rigid-ion Morse (force field) run on Mg2O3Zn [#9], -1.2% biaxial strain in the (001) plane finished: volume = 11.8 Å³/atom
rMS-RPBEl run on Al3As5In2 [#119], at 2 GPa finished: volume = 24.8 Å³/atom
r²SCAN run on Ba3CaMg2 [#123] finished: volume = 46.3 Å³/atom
PET-OMat-S (machine-learned potential) run on Al2PSb [#160], +1.2% biaxial strain in the (0001) plane finished: volume = 25.7 Å³/atom
r²SCAN run on stannite copper zinc silicon sulfide [#121] finished: volume = 17.9 Å³/atom; vs observed: Cu2ZnSiS4 (Pmn21): volume = 18.26 Å³/atom (296 K, diffraction)
LDA run on AuCuMg6Zn4 [#44] finished: volume = 15.9 Å³/atom
HSE06 run on AlMg3Y4 [#123] finished: volume = 26.6 Å³/atom
AM05 run on AlIr2MnY [#119] (remark: not the ground state) finished: volume = 17.3 Å³/atom
LDA run on yttrium(III) selenide (Y2Se3) [#164] finished: volume = 25.0 Å³/atom
r²SCAN run on AuGaZr [#216], +0.75% uniaxial strain along [001] finished: volume = 20.5 Å³/atom
PET-OMAD-S (machine-learned potential) run on Au2MgMo [#123] finished: volume = 16.2 Å³/atom
HSE06 run on Cd2SnGeP4 [I-4], +3.6% biaxial strain in the (100) plane finished: volume = 24.8 Å³/atom
PBEsol run on Ge8PbSn3 [#156] finished: volume = 27.1 Å³/atom
HSE06 run on BaMn2Sb2Sn2Sr [#38] finished: volume = 30.1 Å³/atom
MACE-MPA-0+D3(BJ) (machine-learned potential) run on SSeZn2 [#160], +2% biaxial strain in the (0001) plane finished: volume = 21.7 Å³/atom
r²SCAN run on Cu3Ir6Mg2Zn [#35] finished: volume = 14.0 Å³/atom
HISS run on Cd2HgSSeTe [#5] finished: volume = 29.3 Å³/atom
r²SCAN run on α-tin monosulfide, at 1.5 GPa finished: volume = 24.2 Å³/atom; vs observed: SnS (Pnma) at ambient pressure: volume = 24.19 Å³/atom (diffraction)
LDA run on AgCsSe [#129] finished: volume = 27.7 Å³/atom
TM run on NdOSbTa [#129] finished: volume = 19.9 Å³/atom
r²SCAN run on SiO2 [P21], at 4 GPa finished: volume = 12.9 Å³/atom; vs observed: SiO2 (P3221) at ambient pressure: volume = 12.58 Å³/atom (298 K, diffraction)
BLYP run on NaYO2 [P63/mmc], -1% uniaxial strain along [11-20] finished: volume = 14.7 Å³/atom; vs observed: unstrained NaYO2 (C2/c): volume = 13.62 Å³/atom (diffraction)
HSE06 run on HfTaZn [Fmmm] finished: volume = 18.0 Å³/atom
TPSS run on NNi3Pt [#221] finished: volume = 10.8 Å³/atom